Calculated properties

Mg2Ge3ZnO6 (Pm)
functional: rev-vdW-DF2
onset of strong absorption (10 per μm): 2.008 eV
reflectance at 589 nm: 25.10 %
refractive index at 589 nm: 2.807
extinction coefficient at 589 nm: 0.706
refractive index at 193 nm: 1.837
extinction coefficient at 193 nm: 1.425

wurtzite-stannite ZnCu2GeSe4
functional: SOGGA11-X
onset of strong absorption (10 per μm): 3.382 eV
reflectance at 589 nm: 20.41 %
refractive index at 589 nm: 2.648
extinction coefficient at 589 nm: 0.000
refractive index at 193 nm: 3.116
extinction coefficient at 193 nm: 1.330

Ag3LiNaKP2 (R3m), keeping the KNaLiAu3P2 lattice
functional: PBEsol
onset of strong absorption (10 per μm): 1.162 eV
refractive index at 589 nm: 3.275
refractive index at 193 nm: 1.066
extinction coefficient at 193 nm: 1.419

Li3N (Cmcm)
functional: mTASK
onset of strong absorption (10 per μm): 3.832 eV
reflectance at 589 nm: 11.15 %
refractive index at 589 nm: 2.003
extinction coefficient at 589 nm: 0.000
refractive index at 193 nm: 2.276
extinction coefficient at 193 nm: 1.045
measured: Li3N (P6/mmm): refractive index 2.12 (at 589 nm)

HgCd2MgS4 (I-42m), +0.8% strain applied along the [100] axis
functional: HSE06
onset of strong absorption (10 per μm): 3.681 eV
reflectance at 589 nm: 17.23 %
refractive index at 589 nm: 2.420
extinction coefficient at 589 nm: 0.005
refractive index at 193 nm: 2.508
extinction coefficient at 193 nm: 1.090

4H-SnS2
functional: r2SCAN+D3(BJ)
onset of strong absorption (10 per μm): 2.752 eV
reflectance at 589 nm: 25.53 %
refractive index at 589 nm: 3.042
extinction coefficient at 589 nm: 0.025
refractive index at 193 nm: 2.499
extinction coefficient at 193 nm: 2.378
measured: SnS2 (P-3m1): refractive index 2.16 (at 589 nm, least principal value)

palmierite-type V2Ba3O8, -1% strain applied along the [1-100] axis
functional: r²SCAN
onset of strong absorption (10 per μm): 4.353 eV
reflectance at 589 nm: 12.94 %
refractive index at 589 nm: 2.124
extinction coefficient at 589 nm: 0.000
refractive index at 193 nm: 2.151
extinction coefficient at 193 nm: 0.956

ZrSeTe (I212121), [010] axis strained by +1%, remaining dimensions unchanged
functional: HSE06
onset of strong absorption (10 per μm): 2.345 eV
reflectance at 589 nm: 25.93 %
refractive index at 589 nm: 3.071
extinction coefficient at 589 nm: 0.099
refractive index at 193 nm: 1.439
extinction coefficient at 193 nm: 1.288

HfSn3S3Se5 (P3m1), ε_biax = +1% in the (0001) plane
functional: r2SCANh
onset of strong absorption (10 per μm): 2.494 eV
reflectance at 589 nm: 29.05 %
refractive index at 589 nm: 3.338
extinction coefficient at 589 nm: 0.051
refractive index at 193 nm: 2.495
extinction coefficient at 193 nm: 2.182

LiCu3ZrTe4 (P-43m), +1.2% shear strain between [001] and [110]
functional: PBEsol
onset of strong absorption (10 per μm): 1.979 eV
reflectance at 589 nm: 40.13 %
refractive index at 589 nm: 4.292
extinction coefficient at 589 nm: 0.820
refractive index at 193 nm: 2.077
extinction coefficient at 193 nm: 2.039

β-MoSi2, [11-20] axis strained by -1.5%, remaining dimensions unchanged
functional: r²SCAN
onset of strong absorption (10 per μm): 1.365 eV
reflectance at 589 nm: 55.08 %
refractive index at 589 nm: 5.588
extinction coefficient at 589 nm: 2.522
refractive index at 193 nm: 2.538
extinction coefficient at 193 nm: 3.664
measured: unstrained MoSi2 (C11b, I4/mmm): refractive index 3.684 (single crystal, at 400 nm, in the basal plane, ellipsometry)

Hg3BeS4 (P-43m), pressure: 2 GPa
functional: DSH
onset of strong absorption (10 per μm): 2.822 eV
reflectance at 589 nm: 23.89 %
refractive index at 589 nm: 2.893
extinction coefficient at 589 nm: 0.222
refractive index at 193 nm: 2.671
extinction coefficient at 193 nm: 1.050

SiC (P3m1)
functional: EV93
onset of strong absorption (10 per μm): 4.779 eV
reflectance at 589 nm: 21.43 %
refractive index at 589 nm: 2.724
extinction coefficient at 589 nm: 0.000
refractive index at 193 nm: 3.975
extinction coefficient at 193 nm: 1.594
measured: SiC (hexagonal (moissanite), P63mc): refractive index 2.65 (single crystal)

GaCrCo2O6 (R3), ε_biax = +1.6% in the (0001) plane
functional: HSE06
onset of strong absorption (10 per μm): 3.010 eV
reflectance at 589 nm: 29.43 %
refractive index at 589 nm: 3.371
extinction coefficient at 589 nm: 0.000
refractive index at 193 nm: 2.156
extinction coefficient at 193 nm: 1.228

β-SnS (Cmcm), +0.8% uniaxial strain along [010]
functional: SCAN
onset of strong absorption (10 per μm): 1.453 eV
reflectance at 589 nm: 49.80 %
refractive index at 589 nm: 5.171
extinction coefficient at 589 nm: 1.766
refractive index at 193 nm: 1.258
extinction coefficient at 193 nm: 2.116
measured: unstrained SnS (orthorhombic): refractive index 3.6 (single crystal, infrared, extrapolated to zero wavelength, excluding lattice and free-carrier parts, infrared reflection)

Zn2AgCu3Si2Te8 (C2), biaxially strained by +1% in the (010) plane, cell otherwise fixed
functional: ωB97X
onset of strong absorption (10 per μm): 5.424 eV
reflectance at 589 nm: 16.47 %
refractive index at 589 nm: 2.366
extinction coefficient at 589 nm: 0.000
refractive index at 193 nm: 3.046
extinction coefficient at 193 nm: 0.961

Mg3SnSi2O8 (C2/m)
functional: PBEsol
onset of strong absorption (10 per μm): 2.645 eV
reflectance at 589 nm: 13.17 %
refractive index at 589 nm: 2.139
extinction coefficient at 589 nm: 0.000
refractive index at 193 nm: 1.968
extinction coefficient at 193 nm: 0.527

In3GaP3As (Cm)
functional: r²SCAN
onset of strong absorption (10 per μm): 2.196 eV
reflectance at 589 nm: 34.44 %
refractive index at 589 nm: 3.803
extinction coefficient at 589 nm: 0.369
refractive index at 193 nm: 1.356
extinction coefficient at 193 nm: 2.633

AlAgBaF6 (P312), pressure: 6 GPa
functional: PBEsol
onset of strong absorption (10 per μm): 6.418 eV
reflectance at 589 nm: 4.924 %
refractive index at 589 nm: 1.570
extinction coefficient at 589 nm: 0.000
refractive index at 193 nm: 1.886
extinction coefficient at 193 nm: 0.150

ZrCu4S4 (I-42m)
functional: PBE0-1/3
onset of strong absorption (10 per μm): 4.522 eV
reflectance at 589 nm: 19.53 %
refractive index at 589 nm: 2.584
extinction coefficient at 589 nm: 0.000
refractive index at 193 nm: 1.883
extinction coefficient at 193 nm: 1.663

CdO (P63mc)
functional: r²SCAN
onset of strong absorption (10 per μm): 1.729 eV
reflectance at 589 nm: 13.30 %
refractive index at 589 nm: 1.960
extinction coefficient at 589 nm: 0.530
refractive index at 193 nm: 1.673
extinction coefficient at 193 nm: 0.587
measured: CdO (phase not stated): refractive index 2.49 (lithium light)

SO2 (Aea2), +1.6% strain applied along the [100] axis
functional: rev-vdW-DF2
onset of strong absorption (10 per μm): 3.402 eV
reflectance at 589 nm: 9.273 %
refractive index at 589 nm: 1.876
extinction coefficient at 589 nm: 0.000
refractive index at 193 nm: 1.646
extinction coefficient at 193 nm: 0.017
measured: SO2 (Aea2): refractive index 1.48 (film, at 670 nm, 85 K, two-angle laser interferometry)

alpha-PbO2-type SnO2 (Pbcn), +2.4% uniaxial strain along [001], other dimensions held
functional: TASK
onset of strong absorption (10 per μm): 4.788 eV
reflectance at 589 nm: 9.621 %
refractive index at 589 nm: 1.899
extinction coefficient at 589 nm: 0.000
refractive index at 193 nm: 2.120
extinction coefficient at 193 nm: 0.377
measured: unstrained SnO2 (tetragonal, P42/mnm): refractive index 1.996 (at 589 nm)

Bi2Ge2Se7 (C2/m)
functional: r²SCAN
onset of strong absorption (10 per μm): 0.843 eV
reflectance at 589 nm: 38.64 %
refractive index at 589 nm: 3.401
extinction coefficient at 589 nm: 1.674
refractive index at 193 nm: 1.417
extinction coefficient at 193 nm: 1.484